First-principles data

Task: estimate the HSEsol result for Mn3Ga2Si in Cmmm, orthorhombic (remark: doubtful).
Answer: volume 14 A^3/atom

Task: estimate the HSE06 result for Ti2Co2SiGe in P2_1/m, monoclinic (P = 8 GPa).
Answer: volume 13 A^3/atom

Task: estimate the PBEsol result for Mn2Fe3Sn3 in Pmmm, orthorhombic.
Answer: volume 15 A^3/atom

Q: What does PBEsol give for Cr8N in P42/mnm?
A: The volume is 11 A^3/atom.

Q: What does r2SCAN give for MgZr4N5 in I4/m, tetragonal?
A: The volume is 12 A^3/atom.

Task: estimate the r2SCAN result for NiSi in Pmmn, orthorhombic.
Answer: volume 11 A^3/atom
As measured, NiSi (Pnma) has a volume of 12.15 Å³/atom (diffraction).

Task: estimate the PBEsol result for CrAu5 in C2/m, monoclinic (under uniaxial strain of +1% in the [001] direction).
Answer: volume 17 A^3/atom

Q: What does SevenNet-0 (machine-learned potential) give for Ir3CuAl4 in P4/mmm?
A: The volume is 14 A^3/atom.

Task: estimate the PET-OMat-S (machine-learned potential) result for LuVNO in P4/mmm.
Answer: volume 12 A^3/atom

Q: What does MS1 give for RuIrO4 in Pmn2_1, orthorhombic?
A: The volume is 11 A^3/atom.

Task: estimate the rev-vdW-DF2 result for MgGeO2 in I4mm, tetragonal.
Answer: volume 15 A^3/atom

Task: estimate the PBEsol result for RhNiPt2Al4 in Imm2, orthorhombic (under uniaxial strain of -2.4% in the [010] direction).
Answer: volume 13 A^3/atom

Q: What does HSE03+SOC give for La3AuN3 in P4/mmm, tetragonal (under uniaxial strain of +2.25% in the [100] direction)?
A: The volume is 18 A^3/atom.

Task: estimate the LAK result for CdSn4Se5 in I4/m, tetragonal.
Answer: volume 30 A^3/atom

Q: What does PET-OMAD-S (machine-learned potential) give for TaVAl6 in Cmmm, orthorhombic?
A: The volume is 15 A^3/atom.

Task: estimate the OFR2 result for SrPbMo2O8 in I-4, tetragonal.
Answer: volume 15 A^3/atom

Task: estimate the r2SCAN result for LiMoPO in Pmma (+2.4% biaxial strain in the (100) plane).
Answer: volume 15 A^3/atom

Q: What does HSE06 give for Y3CoAl3Si2 in P-62m, hexagonal?
A: The volume is 19 A^3/atom.

Q: What does r2SCAN give for SrCoNiP2 in F222, orthorhombic (I-4m2 configuration)?
A: The volume is 17 A^3/atom.

Q: What does HSE06 give for MgHg3S4 in R3m, rhombohedral?
A: The volume is 25 A^3/atom.

Q: What does SevenNet-l3i5 (machine-learned potential) give for ZrPdNi2Si4 in Pm, monoclinic?
A: The volume is 14 A^3/atom.

Q: What does rVV10 give for C4H16Cl4FeN2 in P2_1/c, monoclinic?
A: The volume is 11 A^3/atom.
In experiments on C4H16Cl4FeN2 (P21/c), the volume is 11.92 Å³/atom (173 K, diffraction).

Task: estimate the r2SCAN result for Zn4Si3GeO12 in P-1, triclinic (P = 10 GPa).
Answer: volume 8 A^3/atom

Task: estimate the PBEsol result for FeCoPtNi in Pmmm, orthorhombic (under uniaxial strain of +0.5% in the [010] direction).
Answer: volume 12 A^3/atom

Task: estimate the WC result for Cd3MgSSe3 in P3m1, trigonal.
Answer: volume 27 A^3/atom

Q: What does PBEsol give for MgSc2SiS6 in R-3?
A: The volume is 19 A^3/atom.

Task: estimate the LDA result for InS in P6_3/mmc, hexagonal (P = 8 GPa).
Answer: volume 22 A^3/atom
When InS (Pnnm) at ambient pressure is measured, the volume is 23.29 Å³/atom (diffraction).

Q: What does MACE-MPA-0 (machine-learned potential) give for BaFe2P4O14 in C2/c, monoclinic (remark: not the ground state)?
A: The volume is 13 A^3/atom.
Experiment gives BaFe2P4O14 (C2/c) a volume of 12.44 Å³/atom (298 K, diffraction).

Task: estimate the r2SCAN result for Zr2TiRh3 in Immm (+1.5% uniaxial strain along [001]).
Answer: volume 17 A^3/atom

Task: estimate the r2SCAN result for Ti5C4N in Immm, orthorhombic (+2.25% (010) biaxial strain).
Answer: volume 10 A^3/atom

Q: What does PBEsol give for TaMo2N3 in R32, rhombohedral?
A: The volume is 10 A^3/atom.

Q: What does r2SCAN+rVV10 give for ZrNbSnS6 in P3m1, trigonal?
A: The volume is 22 A^3/atom.